First-principles data

Task: estimate the DFT (PBEsol) result for TiPd2Sb (No. 123).
Answer: elastic stiffness coefficient c13 120.6 GPa, elastic stiffness coefficient c33 263.1 GPa, elastic stiffness coefficient c44 46.18 GPa, direction-averaged Drude plasma frequency 3.493 eV, ωp (basal plane) 3.173 eV and c-axis Drude plasma frequency 4.058 eV

Q: What does DFT (PBEsol) give for GaAl3Sb4 (No. 115)?
A: The elastic stiffness coefficient c13 is 39.81 GPa, the elastic stiffness coefficient c33 is 80.37 GPa, the elastic stiffness coefficient c44 is 37.25 GPa, the ν (Hill average) is 0.268, the Vickers hardness predicted by an empirical model is 4.443 GPa and the vL (polycrystal) is 4.519 km s⁻¹.

Task: estimate the DFT (PBEsol) result for Na2SrS2 (P-3m1).
Answer: elastic stiffness coefficient c13 25.71 GPa, elastic stiffness coefficient c33 60.17 GPa, elastic stiffness coefficient c44 27.09 GPa, ν (Hill average) 0.251, vL (polycrystal) 5.112 km s⁻¹ and shear sound speed (polycrystalline) 2.947 km s⁻¹

Task: estimate the DFT (PBEsol) result for Pt2CuAl (I4/mmm).
Answer: elastic stiffness coefficient c13 189.5 GPa, elastic stiffness coefficient c33 267.7 GPa, elastic stiffness coefficient c44 103.0 GPa, direction-averaged Drude plasma frequency 6.805 eV, ωp (basal plane) 5.897 eV and c-axis Drude plasma frequency 8.330 eV

Task: estimate the DFT (PBEsol) result for Y2Tl2SSe3 (No. 156).
Answer: elastic stiffness coefficient c13 30.48 GPa, elastic stiffness coefficient c33 83.00 GPa, elastic stiffness coefficient c44 25.68 GPa, ν (Hill average) 0.271, vL (polycrystal) 3.470 km s⁻¹ and shear sound speed (polycrystalline) 1.946 km s⁻¹

Task: estimate the DFT (PBEsol) result for K2Ca2PAs (No. 99).
Answer: elastic stiffness coefficient c13 18.28 GPa, elastic stiffness coefficient c33 40.40 GPa, elastic stiffness coefficient c44 6.20 GPa, ν (Hill average) 0.299, vL (polycrystal) 4.125 km s⁻¹ and shear sound speed (polycrystalline) 2.207 km s⁻¹

Task: estimate the DFT (PBEsol) result for Cs3AuI2 (No. 139).
Answer: elastic stiffness coefficient c13 2.22 GPa, elastic stiffness coefficient c33 24.61 GPa, elastic stiffness coefficient c44 2.14 GPa, ν (Hill average) 0.302, vL (polycrystal) 1.877 km s⁻¹ and shear sound speed (polycrystalline) 0.999 km s⁻¹

Q: What does DFT (PBEsol) give for CsNaLi2Te2 (No. 99)?
A: The elastic stiffness coefficient c13 is 11.14 GPa, the elastic stiffness coefficient c33 is 22.85 GPa, the elastic stiffness coefficient c44 is 2.75 GPa, the ν (Hill average) is 0.320, the vL (polycrystal) is 2.616 km s⁻¹ and the shear sound speed (polycrystalline) is 1.345 km s⁻¹.

Q: What does PBEsol+D3(BJ)-ATM give for CaCdNH (No. 186)?
A: The elastic stiffness coefficient c13 is 43.52 GPa, the elastic stiffness coefficient c33 is 89.29 GPa, the elastic stiffness coefficient c44 is 37.91 GPa, the ν (Hill average) is 0.245, the vL (polycrystal) is 5.139 km s⁻¹ and the shear sound speed (polycrystalline) is 2.985 km s⁻¹.

Task: estimate the DFT (PBEsol) result for D022 TiAl3 (I4/mmm).
Answer: elastic stiffness coefficient c13 48.95 GPa, elastic stiffness coefficient c33 227.2 GPa, elastic stiffness coefficient c44 98.11 GPa, ν (Hill average) 0.176, vL (polycrystal) 8.263 km s⁻¹ and shear sound speed (polycrystalline) 5.179 km s⁻¹
In experiments on TiAl3 (I4/mmm), the C13 is 45.5 GPa (tetragonal, single crystal), the C33 is 217.5 GPa (tetragonal, single crystal), the C44 is 92 GPa (tetragonal, single crystal) and the Poisson's ratio is 0.196 (ultrasonic pulse echo).

Task: estimate the DFT (PBEsol) result for PdAuAg (I4mm).
Answer: elastic stiffness coefficient c13 149.2 GPa, elastic stiffness coefficient c33 193.2 GPa, elastic stiffness coefficient c44 65.94 GPa, direction-averaged Drude plasma frequency 7.034 eV, ωp (basal plane) 7.232 eV and c-axis Drude plasma frequency 6.622 eV

Task: estimate the DFT (PBEsol) result for BaPb2SnTe4 (P4/mmm).
Answer: elastic stiffness coefficient c13 5.97 GPa, elastic stiffness coefficient c33 101.2 GPa, elastic stiffness coefficient c44 8.25 GPa and ν (Hill average) 0.283

Q: What does DFT (PBEsol) give for GaAlPSb (No. 160)?
A: The elastic stiffness coefficient c13 is 33.43 GPa, the elastic stiffness coefficient c33 is 133.6 GPa, the elastic stiffness coefficient c44 is 31.92 GPa, the ν (Hill average) is 0.262, the Vickers hardness predicted by an empirical model is 5.675 GPa and the vL (polycrystal) is 5.224 km s⁻¹.

Task: estimate the DFT (PBEsol) result for ScLi2Sb (No. 123).
Answer: elastic stiffness coefficient c13 16.75 GPa, elastic stiffness coefficient c33 60.70 GPa, elastic stiffness coefficient c44 38.44 GPa, direction-averaged Drude plasma frequency 2.884 eV, ωp (basal plane) 3.289 eV and c-axis Drude plasma frequency 1.822 eV

Task: estimate the DFT (PBEsol) result for Ca2PI (No. 164).
Answer: elastic stiffness coefficient c13 10.44 GPa, elastic stiffness coefficient c33 77.77 GPa, elastic stiffness coefficient c44 5.60 GPa, ν (Hill average) 0.313, vL (polycrystal) 3.982 km s⁻¹ and shear sound speed (polycrystalline) 2.078 km s⁻¹

Task: estimate the HSE06 hybrid DFT result for InAl2AsP2 (No. 156).
Answer: elastic stiffness coefficient c13 40.87 GPa, elastic stiffness coefficient c33 153.8 GPa, elastic stiffness coefficient c44 37.14 GPa, ν (Hill average) 0.269, Vickers hardness predicted by an empirical model 6.406 GPa and vL (polycrystal) 6.040 km s⁻¹